With r2SCAN+D3(BJ), we obtain for Ga3TeSeS [#8] (remark: doubtful) a m_e* of 0.36 m_e.
Calculations on a (110)-oriented surface of Sc5CoNi4 [#123] (4.4 Å thick) with DFT-HSE06 yield a magnetic moment per atom of 0.1 μB per atom.
With DFT-HSE06, we obtain for Pt16BiSb [#12] a density of electronic states g(E) within roughly 0.4 eV on either side of the Fermi level of 0.743 states/eV per atom and an enthalpy of mixing ΔH_mix from the I4/mmm end members Pt8Sb and Pt8Bi of 0.992 meV per atom.
With DFT-HSE06, we obtain for Y substituting for Pd in PdSe2 [Pa-3] (1 in 8) an energy of substitution of -3.0 eV.
Calculations on CsRbPbCd2Se4 [#8] with DFT-HSE06 yield a formation energy from the elements of -0.9 eV atom⁻¹.
Calculations on hcp Al [P63/mmc] with CHGNet 0.3.0 (machine-learned potential) yield a mean atomic volume of 17 Å³ per atom. Experimentally, Al (Fm-3m) has a volume of 16.41 Å³/atom (diffraction).
Calculations on NbFeNiGa [I-4m2] with r2SCAN+rVV10 yield a density of electronic states g(E) within roughly 0.4 eV on either side of the Fermi level of 0.586 states/eV per atom.
Calculations on a neutral vacant Ga site (VGa) (site 3 of 3) in Ga7N3As4 [#146] (42-atom host supercell) with TASK yield a computed maximum bandgap in the neighbourhood of the Fermi energy of 0.927 eV and a computed energy separation between the highest filled and lowest empty states of 0.000 eV.
With DFT-PBEsol, we obtain for a (001)-oriented surface of YIrGa [#62] (15.4 Å thick) a density of electronic states g(E) within roughly 0.2 eV on either side of the Fermi level of 0.658 states/eV per atom.
With rMS-RPBEl, we obtain for a neutral vacant Zr site (VZr) in HfZrPd4In2 [#187] (vs. pure elements, 32 atoms/cell) (remark: doubtful: it includes the strain energy of another functional's geometry) an energy of formation of 3.4 eV.
Calculations on Cs2HgTe2 [Ibam] with MACE-MPA-0+D3(BJ) (machine-learned potential) yield a K_0 of 17 GPa.
Calculations on a neutral Pb antisite on the Se site (PbSe) in ordered PbSe0.5Te0.5 [#129] (vs. pure elements, 32 atoms/cell) with DFT-r2SCAN yield an energy of formation of 2.8 eV.
Calculations on a (100)-oriented surface of W2B3 [#44] (12.1 Å thick) with DFT-r2SCAN yield a density of electronic states g(E) within roughly 0.2 eV on either side of the Fermi level of 0.242 states/eV per atom.
With PET-MAD-S 1.6 (machine-learned potential), we obtain for Fr3Bi [I4/mmm] a mean atomic volume of 58 Å³ per atom.
With AM05, we obtain for Cd incorporated on the Tl sublattice (CdTl) in TlBiSSe [#160] (substituted fraction x = 1/7) a computed maximum bandgap in the neighbourhood of the Fermi energy of 0.387 eV and a computed energy separation between the highest filled and lowest empty states of 0.000 eV. In experiments on undoped TlBiSSe (trigonal layered, hexagonal setting, S/Se disordered, R-3m), the band gap is 0.03 eV (2 K, infrared magneto-transmission).
With DFT-PBEsol, we obtain for a (100)-oriented surface of Pt4Ni3Sn [#139] (7.8 Å thick) a work function of 5.1 eV.
Calculations on Hf3Ru4In [#12] with DFT-r2SCAN yield a density of electronic states g(E) within roughly 0.4 eV on either side of the Fermi level of 0.455 states/eV per atom.
With HISS, we obtain for Cd incorporated on the Pd sublattice (CdPd) (next to 6 Al and 7 Pd) in Pd5Al3 [#55] (10% Cd doping) a density of electronic states g(E) within roughly 0.4 eV on either side of the Fermi level of 0.263 states/eV per atom.
Calculations on diamond cubic Sn with vdW-DF-cx yield a density of electronic states g(E) within roughly 0.4 eV on either side of the Fermi level of 0.084 states/eV per atom.
With PBEsol+D3(BJ), we obtain for a (100)-oriented surface of Cs2TeCl4Br2 [#139] (7.5 Å thick) (remark: doubtful: it includes the strain energy of another functional's geometry) a specific surface energy of 0.2 J m-2.
Calculations on A15 Mo3Ge with DFT-r2SCAN yield an a-axis lattice constant of 4.933 angstrom. In experiments on Mo3Ge (Pm-3n), a = 4.93 Å (cubic).
With DFT-PBEsol, we obtain for Al incorporated on the Cr sublattice (AlCr) in hexagonal Cr2N (substituted fraction x = 1/18) a density of electronic states g(E) within roughly 0.4 eV on either side of the Fermi level of 0.990 states/eV per atom.
With mBEEF, we obtain for a (11-20)-oriented surface of BaPbF6 [#148] (3.7 Å thick) (remark: doubtful: it includes the strain energy of another functional's geometry) a specific surface energy of 0.3 J m-2.
With SevenNet-l3i5 (machine-learned potential), we obtain for Hf2Zr4PtAu3Ni2Al6 [#8] a transverse elastic wave velocity in the polycrystal of 1.783 km s⁻¹ and a Debye temperature Θ_D from the average sound velocity of 229.9 K.